Computed values

compound, space group, method, ΔEf [eV/atom], observed
RuO2, Pa-3, vdW-DF2, -1.28, "RuO2 (P42/mnm): formation enthalpy -305.1 kJ/mol, or -1.054 eV/atom (298 K, Kubaschewski thermochemical tables)"
ordered Ba0.5Sr0.5TiO3, Fm-3m, revPBE+D3, -3.11, -
titanium(III) oxybromide (TiOBr), Pmmn, r2SCAN+D3, -2.39, -
delta-tantalum(III) nitride, Fm-3m, B3LYP, -0.78, "TaN (phase not stated): formation enthalpy -252 kJ/mol, or -1.31 eV/atom (298 K)"
In3Ru, P42/mnm, r²SCAN, -0.24, -
cubic scandium sesquioxide, Ia-3, vdW-DF3-opt2, -3.79, "formation enthalpy -1908.3 kJ/mol (cubic, 298 K)"
Re4Si7, Cm, PBE0, -0.56, -
alpha-beryllium dihydride, Ibam, revPBE+D3, 0.04, BeH2 (phase not stated): formation enthalpy -0.0665 eV/atom (298.15 K)
ThOS, P4/nmm, vdW-DF3-opt2, -3.24, -
YRh2, Fd-3m, revPBE, -0.73, formation enthalpy -196 kJ/mol (by direct-synthesis calorimetry)
iron digermanide (FeGe2), I4/mcm, r2SCAN+D3, 0.05, -
double perovskite lanthanum magnesium titanate, -, r2SCANh, -3.60, -